Computed values

r2SCAN gives Ca2Zn3Se5 (R3m, No. 160) an atomic volume of 27.1 Å3/atom.

vdW-DF predicts that HfZrS4 (P2/m, No. 10) has an atomic volume of 24.7 Å3/atom.

PBEsol predicts that VCr (Pm-3m, No. 221) has an atomic volume of 11.9 Å3/atom.

PBEsol predicts that Nb3W2 (R-3m) has an atomic volume of 16.7 Å3/atom.

GAM predicts that Cu2HgSiSeS3 (Cm, No. 8) has an atomic volume of 21.6 Å3/atom.

r2SCAN predicts that Rb3GaH6 (Fm-3m, No. 225) has an atomic volume of 17.2 Å3/atom.

BEEF-vdW gives PdNiGe (P4/nmm) an atomic volume of 14.1 Å3/atom.

PBEsol+U gives BaZrV2O8 (P-3m1, No. 164) an atomic volume of 16.5 Å3/atom.

r2SCAN+SOC predicts that Mo5Al (Cmmm) has an atomic volume of 15.4 Å3/atom.

Experiment gives AgAsSe2 (R-3m) a volume of 22.54 Å³/atom (diffraction). HSE06 predicts that AgAsSe2 (R3m, No. 160) has an atomic volume of 21.7 Å3/atom.

r2SCAN+D3(BJ) predicts that KBrI2 (P6_3/mmc, No. 194) has an atomic volume of 55.6 Å3/atom.

TM predicts that GaAl4N2Sb3 (I-4m2) has an atomic volume of 19.1 Å3/atom.

PET-OMat-S (machine-learned potential) gives RuRh2 (P-3m1, No. 164) an atomic volume of 14.0 Å3/atom.

PBEsol gives CaGeSeO6 (P312) an atomic volume of 11.6 Å3/atom.

Measurements on unstrained CaMnSi2O6 (C2/c) find a volume of 11.48 Å³/atom (diffraction). r2SCAN predicts that CaMnSi2O6 (R-3, No. 148) (ε_[11-20] = -2%, uniaxial) has an atomic volume of 12.6 Å3/atom.

r2SCAN gives Ti4Ga3 (P6/mmm, No. 191) an atomic volume of 15.6 Å3/atom.

PBEsol+D3(BJ) gives Mg3CdO4 (P3m1, No. 156) an atomic volume of 12.7 Å3/atom.

HSE06+D3(BJ) gives HfZr2S2Se4 (P3m1, No. 156) an atomic volume of 22.9 Å3/atom.

r2SCAN predicts that luzonite-type In3GaAs4 (P-43m) has an atomic volume of 27.0 Å3/atom.

Measurements on Si (Ia-3) find a volume of 18.26 Å³/atom (diffraction). LAK gives BC8 Si an atomic volume of 18.7 Å3/atom.

PBEsol predicts that InAl3As4 (P-43m, No. 215) (ε_[001] = -0.8%, uniaxial) has an atomic volume of 24.0 Å3/atom.

PBEsol gives RbLiCl2 (P4/nmm, No. 129) an atomic volume of 25.3 Å3/atom.

Measurements on unstrained Sc2Si2O7 (C2/m) find a volume of 11.47 Å³/atom (diffraction). r2SCAN+D3(BJ)-ATM gives pyrochlore-type Sc2Si2O7 (under biaxial strain of -3% in the (111) plane) an atomic volume of 8.7 Å3/atom.

MS2 gives MoCuAl2 (P4/mmm) an atomic volume of 13.8 Å3/atom.

PBEsol predicts that Ba2InO3F (P4/nmm, No. 129) (under biaxial strain of +2% in the (001) plane) has an atomic volume of 17.4 Å3/atom.

LDA gives MgHfAsP (P2/m, No. 10) an atomic volume of 18.8 Å3/atom.

PET-OMat-S (machine-learned potential) predicts that PdAuIn2 (P-3m1, No. 164) (under biaxial strain of +1.5% in the (0001) plane) has an atomic volume of 22.6 Å3/atom.

LDA predicts that Al2SbAs (P4/mmm, No. 123) has an atomic volume of 20.3 Å3/atom.

Stillinger-Weber (force field) gives Cd2SeTe (P3m1, No. 156) an atomic volume of 30.7 Å3/atom.

LDA gives Mo2NbSb (P4_2/mmc, No. 131) an atomic volume of 16.5 Å3/atom.

When NbCr2 (Fd-3m) is measured, the volume is 14.13 Å³/atom (diffraction). PBEsol predicts that NbCr2 (I4_1/amd, No. 141) has an atomic volume of 13.5 Å3/atom.

OFR2 predicts that Ti4Cr (I4/m) (+3% biaxial strain in the (001) plane) has an atomic volume of 16.3 Å3/atom.